Computed values

According to r2SCAN, IrSb$_2$ (P2$_1$/c) has a volume of 22.4 Å³ per atom.
According to r2SCAN, Y$_3$CoAl$_3$ (C2/m) has a volume of 22.2 Å³ per atom.
In experiments on Bi2GeTe4 (R-3m), the volume is 29.61 Å³/atom (diffraction). At the rev-vdW-DF2 level, Bi$_2$GeTe$_4$ (R$\bar{3}$m) shows a volume of 32.5 Å³ per atom.
As measured, SrBi2O6 (P-31m) has a volume of 15.77 Å³/atom (diffraction). According to r2SCAN, SrBi$_2$O$_6$ (P$\bar{3}$1m) has a volume of 16.1 Å³ per atom.